Simulation summary

At the DFT (PBEsol) level, a (100) slab of LuRu2Si2 in I4/mmm (4.2 Å film) shows a work function of 4.27 eV. According to DFT (PBEsol), a (001) slab of Fe2Si in I4/mmm (17.6 Å film) has a work function of 4.64 eV. At the PBE+D3(BJ) level, a sheet of LiSbSe2 in P4/nmm (2 layers) (remark: doubtful) shows a work function of 4.58 eV. At the DFT (PBEsol) level, a (10-10) slab of CaNi2Si in P6_3/mmc (10.3 Å film) shows a work function of 3.62 eV. At the r2SCAN meta-GGA level, a (11-20) slab of Y2C electride in R-3m (8.9 Å film) shows a work function of 2.80 eV. When Y2C (R-3m) is measured, the work function is 2.9 eV (polycrystal, photoelectron spectroscopy). According to DFT (PBE), the (110) surface of B2 TiOs in Pm-3m (6.5 Å film) has a work function of 4.57 eV. At the DFT (PBE) level, a (001) slab of RuO2 in P4_2/mnm (6.2 Å film) shows a work function of 4.52 eV. Experiment gives RuO2 (P42/mnm) a work function of 4.95 eV (uniformly oxidised above 600 C). At the DFT (PBEsol) level, a (010) slab of Ti3MoCN in Imm2 (8.4 Å film) shows a work function of 3.69 eV. At the DFT (PBEsol) level, a (11-20) slab of GaAlPSb in R3m (6.2 Å film) shows a work function of 5.03 eV. According to DFT-LDA, a (100) slab of Sc3CoC4 in Immm (5.1 Å film) has a work function of 3.99 eV. At the r2SCAN meta-GGA level, the (001) surface of CoWP in Pnma (13.4 Å film) shows a work function of 4.32 eV. At the DFT (PBEsol) level, the (010) surface of WMoGeSi3 in Amm2 (4.6 Å film) shows a work function of 4.45 eV. According to r2SCAN meta-GGA, the (001) surface of CoFe in Imma (15.9 Å film) has a work function of 4.91 eV. According to PBE+D2, a (001) slab of GaAl2 in I4/mmm (11.7 Å film) has a work function of 4.26 eV. According to r2SCAN meta-GGA, a (100) slab of Co3Al8 in C2/m (8.0 Å film) has a work function of 3.95 eV. According to DFT-LDA, a (101) film of BaFe2As2 (about 8 Å thick) (remark: doubtful: the cells may be in different spin or electronic states, so their differences needn't come from the stated change) has a work function of 3.41 eV. At the DFT (PBE) level, a (11-20) slab of Nb2CN in P3m1 (9.8 Å film) shows a work function of 3.85 eV. At the DFT (PBEsol) level, a (010) slab of MnFeCo2 in Imm2 (6.0 Å film) shows a work function of 4.85 eV. According to DFT (PBEsol), a (10-10) film of SrIn2 (about 9 Å thick) has a work function of 4.26 eV. At the DFT (PBEsol) level, a (001) slab of marcasite FeTe2 (7.7 Å film) shows a work function of 4.62 eV. At the r2SCAN meta-GGA level, a (010) slab of RhCo in Amm2 (3.7 Å film) shows a work function of 4.65 eV. According to vdW-DF, the (001) surface of PtGa in P213 (9.9 Å film) has a work function of 4.59 eV. According to DFT (PBE), P substituting for S (site 3 of 5) in a sheet of HfSn2S5Se (20% P) (remark: doubtful) has a work function of 6.07 eV. According to r2SCAN meta-GGA, the (100) surface of CoAl6 in C2/m (8.6 Å film) has a work function of 4.18 eV. According to r2SCAN meta-GGA, the (0001) surface of MoSnSi in P3212 (9.3 Å film) has a work function of 4.27 eV. According to optB88-vdW, a sheet of MoReS2Se2 in Cm (2 layers) (remark: doubtful) has a work function of 4.66 eV. According to DFT (PBEsol), a (100) slab of Pt2GaSb in Pmn2_1 (7.6 Å film) has a work function of 4.66 eV. According to DFT-LDA, a (11-20) slab of Si3C in R3m (16.5 Å film) has a work function of 4.87 eV. According to DFT (PBE), the (100) surface of AgIn in C2/m (9.8 Å film) has a work function of 4.07 eV. According to DFT-LDA, a (10-10) slab of VN in P6_3/mmc (9.5 Å film) has a work function of 4.61 eV. In experiments on VN (Fm-3m), the work function is 3.56 eV. According to optB88-vdW, a (0001) film of Al2O3 (about 9 Å thick, with V for the outermost Al) has a work function of 3.25 eV. According to DFT-LDA, a sheet of NbW2S6 in Cm (2 layers) has a work function of 6.09 eV.